| Crystal | Space group | System | Method | Remark | Result | lab value |
|---|---|---|---|---|---|---|
| IrS2O8 | C2/m, monoclinic | - | r2SCAN+D3(BJ) | doubtful | b-axis length 6.718 angstrom | - |
| AgBiSF2 | Cmcm, orthorhombic | Te-for-S substitution (Te_S), sublattice concentration 1/6 | DFT-r2SCAN | doubtful | b-axis length 14.64 angstrom | - |
| Li3RhH4 | Cmcm | - | DFT-r2SCAN | - | b-axis length 8.874 angstrom; c 8.775 angstrom | - |
| BaCoGa2 | P2_1/m, monoclinic | - | DFT-r2SCAN | - | b-axis length 7.050 angstrom; c 6.338 angstrom; density 6.439 g cm⁻³; mean nearest-neighbour (NN) spacing 2.625 angstrom; mean Co–neighbor distance (6 nearest neighbors) 2.461 angstrom | - |
| Bi2Sb2Ga2Te9 | - | Sn-for-Sb substitution (Sn_Sb) in a sheet, sublattice concentration 1/4 | DFT-r2SCAN | doubtful: the cells may differ in a second way, such as a distortion that only some of them made, so their differences needn't come from the stated change | b-axis length 11.49 angstrom | - |
| silver(I) carbonate | P2_1/m, monoclinic | Te-for-Ag substitution (Te_Ag), sublattice concentration 1/12 | DFT-PBEsol | - | b-axis length 9.721 angstrom; c 5.167 angstrom | - |
| Sb2InS4Cl | P-1, triclinic | - | DFT-PBEsol | doubtful | b-axis length 6.382 angstrom; density 4.960 g cm⁻³; mean nearest-neighbour (NN) spacing 2.666 angstrom | - |
| CsCuZnSe2 | Cmme, orthorhombic | S-for-Se substitution (S_Se), 25% S doping | DFT-HSE06 | doubtful | b-axis length 14.22 angstrom | - |
| AgNCO | P2_1/m, monoclinic | - | r2SCAN+D3(BJ) | doubtful: two programs disagree under rev-vdW-DF2 | b-axis length 6.137 angstrom | a = 5.474, b = 6.378, c = 3.417 Å (neutron powder diffraction, on the paper's own axes) |
| calcium orthostannate | Pbam, orthorhombic | W-for-Sn substitution (W_Sn), sublattice concentration 1/4 | DFT-r2SCAN | doubtful | b-axis length 9.643 angstrom; c 3.298 angstrom; mean dopant–neighbour distance over the 6 closest atoms 2.051 angstrom | - |
| potassium pyrovanadate | C2/m, monoclinic | Se-for-O substitution (Se_O) (site 1 of 3), 14.3% Se doping | DFT-HSE06 | - | b-axis length 6.440 angstrom; c 8.206 angstrom; mean dopant–neighbour distance over the 2 closest atoms 2.433 angstrom; relative change in mean atomic volume 17.24 % | - |
| MnFe5 | P1 | - | DFT-PBEsol | - | b-axis length 4.557 angstrom; c 5.713 angstrom; density 9.357 g cm⁻³; mean nearest-neighbour (NN) spacing 2.379 angstrom; mean Mn–neighbor distance (12 nearest neighbors) 2.410 angstrom | - |
| iron monoboride | Cmcm, orthorhombic | - | DFT-PBEsol | - | b-axis length 7.385 angstrom; c 2.952 angstrom; density 7.163 g cm⁻³; mean nearest-neighbour (NN) spacing 1.963 angstrom; mean Fe–neighbor distance (7 nearest neighbors) 2.113 angstrom | a = 2.951, b = 7.564, c = 2.953 Å (powder, X-ray diffraction, on the paper's own axes); FeB (Pnma): density = 6.75 g/cm³ |
| bromine nitrate | P2_12_12_1, orthorhombic | - | HSE06+D3 | doubtful: two programs disagree under rVV10 | b-axis length 6.688 angstrom | a = 4.032, b = 6.849, c = 12.014 Å (single crystal, 190 K, single-crystal X-ray diffraction, on the paper's own axes) |
| Mg2ZrAg2Ga2 | C2/m, monoclinic | - | DFT-r2SCAN | - | b-axis length 4.416 angstrom; c 8.353 angstrom; density 6.126 g cm⁻³; mean nearest-neighbour (NN) spacing 2.704 angstrom; mean Ag–neighbor distance (11 nearest neighbors) 2.910 angstrom | - |